Computed values

crystal	symmetry	case	method	remark	result	measured
ZrTe2	-	isolated sheet	HSEsol	doubtful: this k-mesh is coarse for a metal	work function 5.0 eV	-
ZrSn2GeSi2N8	Pm	-3% uniaxial strain along [001]	LDA	-	mean electron effective mass 0.31 m_e	-
ordered SnS0.75Se0.25	Cmmm	-	r²SCAN	-	calculated band gap 0.0 eV	SnS0.75Se0.25 (alloy, orthorhombic, Pnma): smallest direct gap 1.2 eV (film, UV-Vis transmission)
InCuGa2O4	P-6m2	-1.6% isotropic strain within the (10-10) plane	PBEsol	-	calculated band gap 0.0 eV	-
BiAsO4	P-4m2	on the lattice of BiVO4	PBE	-	density of states within about 0.2 eV of the Fermi level 0.487 states/eV per atom	-
bcc Ru	-	-	r²SCAN	-	volume 14 Å³/atom	Ru (P63/mmc): volume 13.55 Å³/atom (diffraction)
Au2Al2Se3Te	C2	-	BLYP+U	-	hole mass (harmonic mean over directions) 0.384 m_e	-
ScIn3Ga2N6	Cm	-	PET-OMat-S (machine-learned potential)	-	volume 14 Å³/atom	-